lanthanum aluminate [No. 74] (+1.12% [100]/[010] shear strain) was studied in PBEsol (remark: without LO-TO splitting), where its highest-frequency Γ mode without LO–TO splitting equals 754 cm⁻¹.

Within PET-OMat-S (machine-learned potential), Al₃CoN [No. 160] (remark: without LO-TO splitting) is found to have a highest-frequency Γ mode without LO–TO splitting of 617 cm⁻¹.

Within PET-MAD-S 1.6 (machine-learned potential), InScAl2O6 [P21/c] (+0.5% biaxial strain in the (001) plane) (remark: without LO-TO splitting) is found to have a highest-frequency Γ mode without LO–TO splitting of 805 cm⁻¹.

MgZnO₂ [No. 156] (biaxially strained by +0.5% in the (0001) plane) was studied in PBEsol (remark: without LO-TO splitting), where its highest-frequency Γ mode without LO–TO splitting equals 531 cm⁻¹.

titanium dioxide [No. 227] (P = 3 GPa) was studied in PBE (remark: without LO-TO splitting), where its highest-frequency Γ mode without LO–TO splitting equals 1015 cm⁻¹. In the lab, TiO2 (rutile, P42/mnm) at ambient pressure shows a highest zone-centre phonon of 826 cm⁻¹ (single crystal, B2g mode).

Within MACE-MPA-0+D3(BJ) (machine-learned potential), H2CdO2 [P-3m1] (remark: without LO-TO splitting) is found to have a highest-frequency Γ mode without LO–TO splitting of 3712 cm⁻¹. As measured, it has a highest zone-centre phonon of 3607 cm⁻¹ (powder, infrared absorption).

Within PBEsol, Ta₂S₅ [No. 55] (remark: without LO-TO splitting) is found to have a highest-frequency Γ mode without LO–TO splitting of 489 cm⁻¹.

NaCl-type sodium hydride was studied in PBE (remark: without LO-TO splitting), where its highest-frequency Γ mode without LO–TO splitting equals 497 cm⁻¹. Experimentally, it has a highest zone-centre phonon of 500.3 cm⁻¹ (powder, zone-centre TO phonon).

Within GFN1-xTB (tight binding), BN [F-43m] (+1.5% uniaxial strain along [111]) (remark: without LO-TO splitting) is found to have a highest-frequency Γ mode without LO–TO splitting of 1005 cm⁻¹. Experimentally, unstrained BN (F-43m) has a highest zone-centre phonon of 1054 cm⁻¹.

ZrSn2SiO8 [Cmm2] was studied in MACE-MPA-0 (machine-learned potential) (remark: without LO-TO splitting), where its highest-frequency Γ mode without LO–TO splitting equals 774 cm⁻¹.

Al₆P₃AsSb₂ [No. 6] was studied in SevenNet-0 (machine-learned potential) (remark: without LO-TO splitting), where its highest-frequency Γ mode without LO–TO splitting equals 418 cm⁻¹.

Within PBE+D4, CdZnO₂ [No. 156] (remark: without LO-TO splitting) is found to have a highest-frequency Γ mode without LO–TO splitting of 528 cm⁻¹.

Within r2SCAN, a 2D slab of gallium(II) sulfide (remark: without LO-TO splitting) is found to have a highest-frequency Γ mode without LO–TO splitting of 364 cm⁻¹.

Within AM05, KCdSb [P4/nmm] (-0.75% uniaxial strain along [110]) (remark: without LO-TO splitting) is found to have a highest-frequency Γ mode without LO–TO splitting of 143 cm⁻¹.

Within GFN1-xTB (tight binding), BeGa2O4 [P21/m] (+3.6% biaxial strain in the (001) plane) (remark: without LO-TO splitting) is found to have a highest-frequency Γ mode without LO–TO splitting of 660 cm⁻¹.

Within LDA, α-Sr₃P₂O₈ ((0001)-plane biaxial strain: +1.6%, cell clamped out of plane) (remark: without LO-TO splitting) is found to have a highest-frequency Γ mode without LO–TO splitting of 1045 cm⁻¹. In experiments on unstrained Sr3P2O8 (R-3m), the highest zone-centre phonon is 1071 cm⁻¹ (powder, Raman).

Within PET-OMat-S (machine-learned potential), HfSi5N8 [I-4] (remark: without LO-TO splitting) is found to have a highest-frequency Γ mode without LO–TO splitting of 934 cm⁻¹.

Within GFN1-xTB (tight binding), NiAs-type aluminum phosphide (biaxially strained by +0.5% in the (0001) plane) (remark: without LO-TO splitting) is found to have a highest-frequency Γ mode without LO–TO splitting of 273 cm⁻¹.

CSi₃O₈ [No. 156] was studied in SevenNet-l3i5 (machine-learned potential) (remark: without LO-TO splitting), where its highest-frequency Γ mode without LO–TO splitting equals 1335 cm⁻¹.

Within SevenNet-l3i5 (machine-learned potential), Ge₇Si₅ [No. 156] (remark: without LO-TO splitting) is found to have a highest-frequency Γ mode without LO–TO splitting of 418 cm⁻¹.

Within PBEsol, Ga₂Al₂SnO₈ [No. 12] (remark: without LO-TO splitting) is found to have a highest-frequency Γ mode without LO–TO splitting of 820 cm⁻¹.

layered LiCoO2 [R-3m] (+1.5% uniaxial strain along [0001]) was studied in PBE (remark: without LO-TO splitting), where its highest-frequency Γ mode without LO–TO splitting equals 565 cm⁻¹. Measurements on unstrained LiCoO2 (R-3m) find a highest zone-centre phonon of 594 cm⁻¹ (powder, Raman mapping).

Within r2SCAN, Au₃NbSe₄ [No. 215] (remark: without LO-TO splitting) is found to have a highest-frequency Γ mode without LO–TO splitting of 265 cm⁻¹.

Within PET-OMAD-S (machine-learned potential), Ag₂CuIn [No. 156] (remark: without LO-TO splitting) is found to have a highest-frequency Γ mode without LO–TO splitting of 212 cm⁻¹.

A 2D slab of BO₂N (uniaxial strain of +0.5% in the sheet plane, transverse to the shortest primitive vector) was studied in rev-vdW-DF2 (remark: without LO-TO splitting), where its highest-frequency Γ mode without LO–TO splitting equals 1283 cm⁻¹.

Within SevenNet-l3i5 (machine-learned potential), rutile germanium dioxide (uniaxial [100] strain of +0.8%) (remark: without LO-TO splitting) is found to have a highest-frequency Γ mode without LO–TO splitting of 789 cm⁻¹. Measurements on unstrained GeO2 (rutile, P42/mnm) find a highest zone-centre phonon of 870 cm⁻¹ (single crystal, nonpolarized backscattering Raman).

T2-phase sodium niobate was studied in PBE (remark: doubtful; without LO-TO splitting), where its highest-frequency Γ mode without LO–TO splitting equals 855 cm⁻¹.

Within r2SCAN, wurtzite GaSb [P63mc] (remark: without LO-TO splitting) is found to have a highest-frequency Γ mode without LO–TO splitting of 226 cm⁻¹. In the lab, GaSb (F-43m) shows a highest zone-centre phonon of 226 cm⁻¹ (by Raman scattering, on a bulk sample).

CaAu₂ZrSn₂ [No. 160] was studied in SevenNet-l3i5 (machine-learned potential) (remark: without LO-TO splitting), where its highest-frequency Γ mode without LO–TO splitting equals 175 cm⁻¹.

Within PET-OMat-S (machine-learned potential), ScSb [Fm-3m] (on the lattice of ScAs) (remark: without LO-TO splitting) is found to have a highest-frequency Γ mode without LO–TO splitting of 295 cm⁻¹.

Within PBEsol, actinium dihydride [No. 225] (uniaxial strain ∥ [111]: -2.25%, transverse dimensions constant) (remark: without LO-TO splitting) is found to have a highest-frequency Γ mode without LO–TO splitting of 976 cm⁻¹.

Bi₂FeAlO₆ [No. 12] was studied in MACE-MPA-0 (machine-learned potential) (remark: without LO-TO splitting), where its highest-frequency Γ mode without LO–TO splitting equals 636 cm⁻¹.